Simulation summary

WMoTeSe3 in P1 | optB88-vdW | calculated widest gap in the density of states around EF 0.832 eV | calculated ε(lowest unoccupied) − ε(highest occupied) 0.832 eV
ordered Ge0.25Si0.75O2 in Cmmm, no. 65 | HSE | calculated widest gap in the density of states around EF 5.981 eV | calculated ε(lowest unoccupied) − ε(highest occupied) 5.981 eV
Mg1 O6 Sn2 Zn1 in R3, no. 146 | GGA-PBE | calculated widest gap in the density of states around EF 2.027 eV | calculated ε(lowest unoccupied) − ε(highest occupied) 2.027 eV
TaRuSb in F-43m, neutral Sb-on-Ta antisite, 24-atom cell | HSE06@PBE | calculated widest gap in the density of states around EF 0.874 eV | calculated ε(lowest unoccupied) − ε(highest occupied) 0.874 eV
YScAlN3 in P3m1, neutral Al-on-Y antisite, 24-atom cell | HSE | calculated widest gap in the density of states around EF 1.784 eV | calculated ε(lowest unoccupied) − ε(highest occupied) 1.784 eV
S1 Se5 Zn6 in P3m1, no. 156, neutral vacant Se site (site 5 of 5), calculated in a cell of 36 atoms | GGA-PBEsol | calculated widest gap in the density of states around EF 1.394 eV | calculated ε(lowest unoccupied) − ε(highest occupied) 1.394 eV
GeSi2N4 in Pm, B substituting for Si (site 1 of 4), 1 in 8 | GGA-PBE (remark: doubtful: the moment doesn't fit the electron count, so bands are partly filled on this k-mesh) | calculated widest gap in the density of states around EF 3.609 eV | calculated ε(lowest unoccupied) − ε(highest occupied) 0.000 eV
beta′-MoO3 in P21/c, W substituting for Mo (site 2 of 2), 1 in 8 | HSE06@PBE | calculated widest gap in the density of states around EF 2.947 eV | calculated ε(lowest unoccupied) − ε(highest occupied) 2.947 eV [measured: undoped MoO3 (orthorhombic alpha-MoO3, Pnma): band gap 3.2 eV]
Cu2InGaO4 in Pmma, neutral O vacancy (next to 1 Cu, 2 Ga and 1 In), 32-atom cell | HSE | calculated widest gap in the density of states around EF 2.176 eV | calculated ε(lowest unoccupied) − ε(highest occupied) 2.176 eV
willemite-II Si3N4 in I-43d, Al substituting for Si, 1 in 12 | GGA-PBE | calculated widest gap in the density of states around EF 4.080 eV | calculated ε(lowest unoccupied) − ε(highest occupied) 0.000 eV [measured: undoped Si3N4 (amorphous): band gap 4.8 eV (photoelectron spectroscopy)]
Au6 Cs4 S5 in P31m, no. 157 | r²SCAN | calculated widest gap in the density of states around EF 2.562 eV | calculated ε(lowest unoccupied) − ε(highest occupied) 2.562 eV
ordered Hf0.25Zr0.75O2 in Amm2, no. 38, neutral vacant O site (site 4 of 6), calculated in a cell of 24 atoms | HSE06@PBE | calculated widest gap in the density of states around EF 3.740 eV | calculated ε(lowest unoccupied) − ε(highest occupied) 2.013 eV
Na1 Sb1 Te2 in R-3m, no. 166, neutral Te interstitial, calculated in a cell of 28 atoms | PBE0@PBE | calculated widest gap in the density of states around EF 1.823 eV | calculated ε(lowest unoccupied) − ε(highest occupied) 1.823 eV [measured: undoped Na1 Sb1 Te2 (alloy, Fm-3m): band gap 0.47 eV]
skippenite (Bi2Se2Te), neutral Li interstitial defect, calculated in a cell of 35 atoms | PBE+D3(BJ) | calculated widest gap in the density of states around EF 0.567 eV | calculated ε(lowest unoccupied) − ε(highest occupied) 0.000 eV [measured: undoped Bi2Se2Te (alloy, R-3m): band gap 0.25 eV (ARPES at 10-80 K)]
ordered Mg0.25Zn0.75O in P3m1, no. 156 | r2SCAN+D4 | calculated widest gap in the density of states around EF 1.669 eV | calculated ε(lowest unoccupied) − ε(highest occupied) 1.669 eV [measured: Mg0.25Zn0.75O (alloy, wurtzite, P63mc): band gap 3.8 eV (film, 300 K, optical absorption)]
InGaAl2O6 in R3, neutral Al vacancy (site 1 of 2), 40-atom cell | LAK | calculated widest gap in the density of states around EF 3.131 eV | calculated ε(lowest unoccupied) − ε(highest occupied) 0.398 eV
θ-alumina in C2/m, no. 12, neutral O interstitial, calculated in a cell of 60 atoms | HSE06@PBE | calculated widest gap in the density of states around EF 6.082 eV | calculated ε(lowest unoccupied) − ε(highest occupied) 6.082 eV [measured: undoped Al2O3 (θ, C2/m): band gap 7.4 eV]
Al2 La1 O6 Y1 in Imm2, no. 44, neutral vacant O site (site 2 of 3), calculated in a cell of 60 atoms | HSE06+D3(BJ)-ATM | calculated widest gap in the density of states around EF 3.224 eV | calculated ε(lowest unoccupied) − ε(highest occupied) 2.509 eV
Lu4 O1 S5 in C2, no. 5, As incorporated on the S sublattice (site 3 of 3), 20% As doping | PBEsol+D3(BJ) | calculated widest gap in the density of states around EF 0.869 eV | calculated ε(lowest unoccupied) − ε(highest occupied) 0.000 eV
As1 Be1 Li1 in P4/nmm, no. 129, Sn incorporated on the As sublattice, substituted fraction x = 1/8 | GGA-PBEsol | calculated widest gap in the density of states around EF 0.401 eV | calculated ε(lowest unoccupied) − ε(highest occupied) 0.000 eV
orthorhombic MgSiN2 in Pna21 | PBE0+D4 | calculated widest gap in the density of states around EF 6.229 eV | calculated ε(lowest unoccupied) − ε(highest occupied) 6.229 eV [measured: band gap 5.6 eV (wurtzite-type superstructure, orthorhombic, powder, X-ray absorption and emission spectroscopy)]
Hf1 S8 Ti2 Zr1 in P2/m, no. 10 | HSEsol | calculated widest gap in the density of states around EF 0.726 eV | calculated ε(lowest unoccupied) − ε(highest occupied) 0.726 eV
ordered AlP0.75As0.25 in Amm2, no. 38, Pb incorporated on the Al sublattice (next to 1 As and 3 P), substituted fraction x = 1/16 | LDA | calculated widest gap in the density of states around EF 0.866 eV | calculated ε(lowest unoccupied) − ε(highest occupied) 0.000 eV
schafarzikite-type zinc antimonite, Cu incorporated on the Zn sublattice, substituted fraction x = 1/4 | GGA-PBE | calculated widest gap in the density of states around EF 0.980 eV | calculated ε(lowest unoccupied) − ε(highest occupied) 0.786 eV
Cd1 O6 Sn2 Zn1 in R3, no. 146 | LDA | calculated widest gap in the density of states around EF 0.945 eV | calculated ε(lowest unoccupied) − ε(highest occupied) 0.945 eV
Ruddlesden–Popper Ba3Zr2O7, Cl incorporated on the O sublattice (site 2 of 3), 14.3% Cl doping | r²SCAN | calculated widest gap in the density of states around EF 3.268 eV | calculated ε(lowest unoccupied) − ε(highest occupied) 0.000 eV
spinel zinc gallate, neutral vacant Ga site, calculated in a cell of 28 atoms | GGA-PBEsol | calculated widest gap in the density of states around EF 2.092 eV | calculated ε(lowest unoccupied) − ε(highest occupied) 0.000 eV
lanthanum copper oxyselenide in P4/nmm, no. 129, P incorporated on the Se sublattice, substituted fraction x = 1/8 | AM05 | calculated widest gap in the density of states around EF 1.554 eV | calculated ε(lowest unoccupied) − ε(highest occupied) 0.000 eV [measured: undoped LaCuOSe (P4/nmm): band gap 2.8 eV (direct)]
B1 magnesium selenide | HSE06@PBE | calculated widest gap in the density of states around EF 2.693 eV | calculated ε(lowest unoccupied) − ε(highest occupied) 2.693 eV [measured: MgSe (zinc blende, F-43m): band gap 4.05 eV (300 K)]
BeTe in F-43m, Se substituting for Te, 1 in 16 | MS2 | calculated widest gap in the density of states around EF 2.374 eV | calculated ε(lowest unoccupied) − ε(highest occupied) 2.374 eV [measured: undoped BeTe (zinc blende, F-43m): band gap 2.8 eV (300 K, indirect, optical reflection)]
pyrophanite (manganese titanate) | GGA-PBE | calculated widest gap in the density of states around EF 1.355 eV | calculated ε(lowest unoccupied) − ε(highest occupied) 1.355 eV
silica in P6_322, no. 182, Al incorporated on the Si sublattice, substituted fraction x = 1/12 | GGA-PBEsol | calculated widest gap in the density of states around EF 5.384 eV | calculated ε(lowest unoccupied) − ε(highest occupied) 0.000 eV [measured: undoped SiO2 (quartz, P3121): band gap 9.0 eV (approximate)]